zircon-type yttrium chromate(V) by r²SCAN+D3 (remark: D3 may have made this false) -> net magnetization 0.2 μ_B/atom
pyrite-type nickel diselenide (#205) by BEEF-vdW -> net magnetization 0.0 μ_B/atom
Magnéli phase W10O29 by r²SCAN0 -> net magnetization 0.0 μ_B/atom
GdFe3(BO3)4 (R32) by vdW-DF2 (remark: in its own antiferromagnetic order) -> net magnetization 0.0 μ_B/atom
Sc5Ga3 (P63/mcm) by PBE0 -> net magnetization 0.0 μ_B/atom
skutterudite CeOs4P12 by BEEF-vdW -> net magnetization 0.0 μ_B/atom
rock-salt europium selenide by r2SCAN meta-GGA -> net magnetization 3.5 μ_B/atom [observed: saturation moment per atom = 3.5 μB]
tetragonal Mo5Si3 (I4/mcm) by HSEsol -> net magnetization 0.0 μ_B/atom
rhombohedral bismuth ferrite (#161) by vdW-DF2 (remark: in its own antiferromagnetic order) -> net magnetization 0.0 μ_B/atom [observed: BiFeO3 (perovskite): saturation moment per atom = 0.01 μB (in a saturating field, 5 K, weak ferromagnetism of canted antiferromagnet, epitaxial film, SQUID magnetometry)]
V2CAs (#194) by rVV10 -> net magnetization 0.0 μ_B/atom
C15 NbCo2 (#227) by PBE0 (remark: in its own antiferromagnetic order) -> net magnetization 0.0 μ_B/atom
CdI2-type cobalt bromide by revTPSS (remark: it relaxed far from the starting structure; in its own antiferromagnetic order) -> net magnetization 0.0 μ_B/atom
α-nickel(II) sulfide (#194) by optB88-vdW -> net magnetization 0.0 μ_B/atom
Sc3CrO6 (#148) by r²SCAN+D4 (remark: in its own antiferromagnetic order) -> net magnetization 0.0 μ_B/atom
La5Si3 (#140) by r²SCAN+rVV10 -> net magnetization 0.1 μ_B/atom
rutile NiF2 (P42/mnm) by HSEsol (remark: in its own antiferromagnetic order) -> net magnetization 0.0 μ_B/atom
tetragonal iron(II) selenide by vdW-DF2 (remark: in its own antiferromagnetic order) -> net magnetization 0.0 μ_B/atom
α-manganese(II) sulfate by vdW-DF2 (remark: in its own antiferromagnetic order) -> net magnetization 0.0 μ_B/atom
Cs2AgF4 (#64) by revTPSS -> net magnetization 0.1 μ_B/atom [observed: saturation moment per atom = 0.1286 μB (saturation magnetization)]
LiNiPO4 (Pnma) by revPBE+D3 (remark: D3 may have made this false; in its own antiferromagnetic order) -> net magnetization 0.0 μ_B/atom
Pd2TiIn (Fm-3m) by HSE06+D3 -> net magnetization 0.2 μ_B/atom
filled skutterudite LaOs4Sb12 by HSEsol -> net magnetization 0.0 μ_B/atom
orthoferrite TmFeO3 by B3LYP (remark: in its own antiferromagnetic order; 4f moments left out) -> net magnetization 0.0 μ_B/atom
AlB2-type vanadium diboride (#191) by revTPSS -> net magnetization 0.0 μ_B/atom